First-principles data

1. MoSSe (space group P-6m2), -2.4% strain along the [1-100] axis, no transverse cell relaxation: PBE+D3(BJ) calculated energy band gap 0.76 eV [experiment: MoSSe (P3m1): optical gap 1.68 eV (film, 1 layer, photoluminescence)]
2. Ag2In (space group Cm): DFT (LDA) DOS within ~0.2 eV of EF 0.252 states/eV per atom
3. NbWS2Se2, two-dimensional crystal, under an in-plane biaxial strain of +1.5%: revPBE (remark: doubtful) WF 5.66 eV
4. Fe4SbAs (space group P4mm), biaxial ε∥ = -2.4%, (110) plane: DFT-PBEsol strain perpendicular to the (110) plane 3.014 %
5. WMoS2Se2 (space group P-6m2), biaxial ε∥ = -1%, (0001) plane: GW (G0W0@PBE) calculated minimum direct band gap 1.669 eV [experiment: WMoS2Se2 (alloy, P63/mmc): optical gap 1.74 eV (nanostructure, UV-Vis absorbance)]
6. Co3PdSi8 (space group Cmmm): BLYP (remark: doubtful: it includes the strain energy of another functional's geometry) formation energy from the elements -0.09 eV atom⁻¹
7. Pt3Pd5 (space group Cmm2), -1% biaxial strain in the (001) plane: DFT-PBEsol mean atomic volume 14.6 Å³ per atom
8. K3Sb2Cl9 (space group P321), biaxial ε∥ = -3%, (0001) plane: DFT-r2SCAN strain perpendicular to the (0001) plane 2.171 %